DFT results

VPt2Se6 [P-3m1], on the lattice of VPt2S6
functional: r2SCAN+D3(BJ)
net magnetization: 0.14 Bohr magnetons per atom

dysprosium platinum antimonide DyPtSb [I-4m2, No. 119]
functional: MGGAC
net magnetization: 0.00 Bohr magnetons per atom

intermetallic Ir3Co4 [Immm, No. 71], at 9 GPa
functional: BEEF-vdW
net magnetization: 0.69 Bohr magnetons per atom

intermetallic URh2Sn2 [I4/mmm, No. 139]
functional: HISS
remark: not the ground state
net magnetization: 0.00 Bohr magnetons per atom

intermetallic Co4Pt5Cu [P4/mmm, No. 123], +2% biaxial strain in the (001) plane
functional: HISS
net magnetization: 1.05 Bohr magnetons per atom

uranium copper arsenide UCuAs2 [P4/nmm, No. 129], +1.5% biaxial strain in the (001) plane, other dimensions held
functional: r²SCAN
net magnetization: 0.61 Bohr magnetons per atom
experiment: UCuAs2 (P4/nmm): net moment 0.318 μB/atom (by magnetic measurements, on a single crystal)

La3MnSb5 [P63/mcm]
functional: HSE
net magnetization: 0.41 Bohr magnetons per atom

intermetallic Zr4WMn5 [P4/mmm, No. 123]
functional: optPBE-vdW
net magnetization: 0.12 Bohr magnetons per atom

lanthanum titanium aluminum oxide LaTiAl2O6 [P-3m1, No. 164], on the lattice of LaLuAl2O6
functional: r²SCAN
net magnetization: 0.10 Bohr magnetons per atom

MnIr2Al3 [P4/mmm], -1.2% biaxial strain in the (110) plane
functional: optB86b-vdW
net magnetization: 0.25 Bohr magnetons per atom

VFeGaC [P63mc]
functional: GGA-PBEsol
net magnetization: 0.45 Bohr magnetons per atom

gadolinium lutetium nitride GdLu5N6 [C2/m, No. 12]
functional: HSE
net magnetization: 0.58 Bohr magnetons per atom

intermetallic CePd2Al3In5 [Cm, No. 8], -3% biaxial strain in the (100) plane
functional: GGA-PBEsol
net magnetization: 0.09 Bohr magnetons per atom

intermetallic MnPb4 [Fmmm, No. 69], on the lattice of MnSn4
functional: r²SCAN
net magnetization: 0.00 Bohr magnetons per atom

V3HfCN3 [P4/mmm, No. 123]
functional: PBEsol+SOC
net magnetization: 0.00 Bohr magnetons per atom

SrCuMnGe2 [I-4m2], +3% uniaxial strain along [001]
functional: r²SCAN
net magnetization: 0.80 Bohr magnetons per atom